{"compound": "Cd6S2SeTe3", "space_group": "#156", "method": "HSEsol", "theoretical smallest direct gap [eV]": 0.730}
{"compound": "C14H18Au2Cl4N2", "space_group": "#12", "system": "+1.5% (001) biaxial strain, out-of-plane dimension fixed", "method": "DD-RSH-CAM", "theoretical smallest direct gap [eV]": 4.247}
{"compound": "bismuthinite (Bi2S3)", "space_group": "Pnma", "system": "+3% biaxial strain in the (100) plane, other dimensions held", "method": "HSE06+D3(BJ)", "theoretical smallest direct gap [eV]": 2.119, "experiment": "Bi2S3 (Pnma): smallest direct gap 1.7 eV (electrodeposited film)"}
{"compound": "wurtzite InAs", "system": "+2% [0001] uniaxial strain", "method": "PBE0", "theoretical smallest direct gap [eV]": 0.963, "experiment": "InAs (wurtzite, P63mc): band gap 0.44 eV (nanostructure, 300 K, polarized photocurrent spectroscopy)"}
{"compound": "Sc4SiGeO10", "space_group": "#119", "system": "strained +3% in shear between [110] and [001]", "method": "r2SCAN", "theoretical smallest direct gap [eV]": 3.337}
{"compound": "Ga6InN7", "space_group": "#160", "method": "PBEsol+D3", "theoretical smallest direct gap [eV]": 0.791}
{"compound": "Nb3KRb2O9", "space_group": "#156", "system": "P = 6 GPa", "method": "HSE06", "theoretical smallest direct gap [eV]": 3.959, "median energy of optical excitations [eV]": 9.362}
{"compound": "ordered Zr0.75Hf0.25O2", "space_group": "#25", "method": "HSE06@PBE", "theoretical smallest direct gap [eV]": 6.282}